Bi₂In₅Te (Cm) by r²SCAN+rVV10, with independent particles => film's extinction coefficient k at 193 nm 1.98, film's refractive index n at 193 nm 0.67
TiO₂ (P2₁/m) by HSE => computed least direct gap 4.04 eV; vs measured: TiO2 (anatase, I41/amd): smallest direct gap 3.98 eV (experiment quoted from earlier work)
Ta₃SiC (Cmcm) by r²SCAN => energy of formation -0.68 eV/atom
GaLa₂N₃ (C2/c), temperature: 300, mass of: La, mass: 87.6 by Boltzmann equation in r²SCAN, with La's mass set to 87.6 => share of the lattice thermal conductivity that is tunnelling between modes at 300 K by the Boltzmann equation in r2SCAN, with one element's mass changed 17.67 %, share of the heat-carrying phonons' scattering that is by four-phonon collisions at 300 K by the Boltzmann equation in r2SCAN, with one element's mass changed 8.4 %, free path beyond which half of the heat is carried at 300 K by the Boltzmann equation in r2SCAN, with one element's mass changed 26.2 nm, lattice thermal conductivity along a at 300 K by the Boltzmann equation in r2SCAN, with one element's mass changed 3.04 W/(m K), lattice thermal conductivity along b at 300 K by the Boltzmann equation in r2SCAN, with one element's mass changed 3.01 W/(m K), lattice thermal conductivity along c at 300 K by the Boltzmann equation in r2SCAN, with one element's mass changed 3.23 W/(m K)
WYC₂ (Pnma), pH: 7 by a Pourbaix diagram (r²SCAN, with tabulated energies of ions and oxides) => driving force to decompose in water at pH 7 and 1.23 V 6.37 eV per atom, share of its atoms other than O and H that dissolve or leave as gas at pH 7 and 1.23 V 62 %, volume of the solids with oxygen that it turns into at pH 7 and 1.23 V, over its own 1.4
Au₂Pt₃ (R3̄m) by r²SCAN => net moment 0.00 μB/atom
Sn₄P₃ (R3̄m) by isotropic Eliashberg theory in PBEsol => superconducting temperature by isotropic Eliashberg theory 0.3 K
KGd2CuS4 (Cmcm) by r²SCAN => net moment 0.00 μB/atom
Zn₃Sc₃N (Fd3̄m) by r²SCAN => volume 15.4 Å³/atom
AlGeTe3 (P-31m) by r²SCAN => volume 31.4 Å³/atom
chalcopyrite MgSiAs₂ by r²SCAN+rVV10 => largest coupling of a longitudinal thickness vibration 0.2 %, largest longitudinal piezoelectric strain coefficient 2.1 pC/N, largest longitudinal piezoelectric stress coefficient 0.17 C/m², largest transverse coefficient e31,f of a clamped film 0.21 C/m², largest longitudinal piezoelectric voltage coefficient 21.8 mV m/N, largest harvesting figure e31,f²/ε 0.5 GPa
Co₃Li₂O₆ (Cc) by r²SCAN+U+rVV10 => density 4.95 g/cm³, energy above competing phases 52 meV/atom
HfGeTe4 (Cmc21) by r²SCAN+rVV10 => lattice thermal conductivity along a at 300 K by the Boltzmann equation in r2SCAN 6.37 W/(m K), lattice thermal conductivity along b at 300 K by the Boltzmann equation in r2SCAN 0.96 W/(m K), lattice thermal conductivity along c at 300 K by the Boltzmann equation in r2SCAN 2.50 W/(m K), free path beyond which half of the heat is carried at 300 K by the Boltzmann equation in r2SCAN 44.6 nm, mean lattice thermal conductivity with one isotope of each element at 300 K by the Boltzmann equation in r2SCAN 3.33 W/(m K), share of the heat-carrying phonons' scattering that is by four-phonon collisions at 300 K by the Boltzmann equation in r2SCAN 4.3 %
CdSiP2 (I-42d) by G0W0 with spin-orbit coupling => computed band gap 2.10 eV; vs measured: band gap 2.2 eV
Sn₅CaSr₂ (Cmcm), (001) facet by r²SCAN => surface energy 0.56 J/m2
CuBe2GaSe4 (I-4) by r²SCAN+rVV10 => bulk modulus 78 GPa
Mg3AlSbO7 (I4mm) by HSE06 with spin-orbit coupling => band gap with spin-orbit coupling in HSE06 3.52 eV, spin splitting at the valence edge in HSE06 0.000 meV, Rashba coefficient of the valence edge in HSE06 0.00 eV Å, spin splitting at the conduction edge in HSE06 0.000 meV, Rashba coefficient of the conduction edge in HSE06 0.01 eV Å, valley splitting of the valence edge in HSE06 0.000 meV
InAgSeS (Cc), carriers: holes by HSE => hole mass in HSE06, in the lightest direction 0.41 mₑ, hole mass in HSE06, in the heaviest direction 0.91 mₑ, assured density-of-states mass of the holes in HSE06 0.62 mₑ, complexity factor of the holes in HSE06 1.0, assured complexity factor of the holes in HSE06 1.0, least vertical distance from the holes' band to the next, near its edge, in HSE06 0.09 eV
HfTiIr (Imma), (211) surface by r²SCAN => surface energy 2.33 J/m2
Sr2GaSbO6 (I4/m) by HSE => volume 12.2 Å³/atom
half-Heusler SnNiZr (F4̄3m) by G0W0 with spin-orbit coupling => computed band gap 1.02 eV; vs measured: band gap 0.45 eV (half-Heusler, single crystal, optical reflectivity with Kramers-Kronig analysis)
Ge₃P₄ (P4̄3m) by HSE => computed least direct gap 0.81 eV
Al₅Ti₄ (I4/mmm), (100) facet by r²SCAN => surface energy 1.97 J/m2
LiTiO₅As (Pnma) by HSE => computed band gap 5.34 eV
V₄Ga₂O₁₁ (P1̄) by HSE06, on the structure from r²SCAN+U, of the electrons alone, at long wavelengths => refractive index 2.339, birefringence 0.237
Al₃CuEr₃Ge₂ (P6̄2m) by r²SCAN => shear modulus 61 GPa, Young's modulus 150 GPa
Mo₂Ba₅N₇ (P1̄) by r²SCAN => energy of formation -1.06 eV/atom
Zn5Se4S (P3m1), (11-21) surface by r²SCAN+rVV10 => surface energy 0.59 J/m2
YGe₃ (Cmcm), (021) facet by GGA-PBEsol => work function 4.47 eV
KSmB12 (Fm-3m), (111) surface by GGA-PBEsol => surface energy 2.06 J/m2
NbCu₂KS₄ (Ama2) by HSE => computed band gap 2.73 eV
Ga₃Mn₂ (I4/mmm) by r²SCAN => largest atomic moment 3.29 μB, magnetisation 0.00 T, size of the spin polarisation at Fermi level 0.00 %, lead of parallel spins over the best other order -35 meV per magnetic atom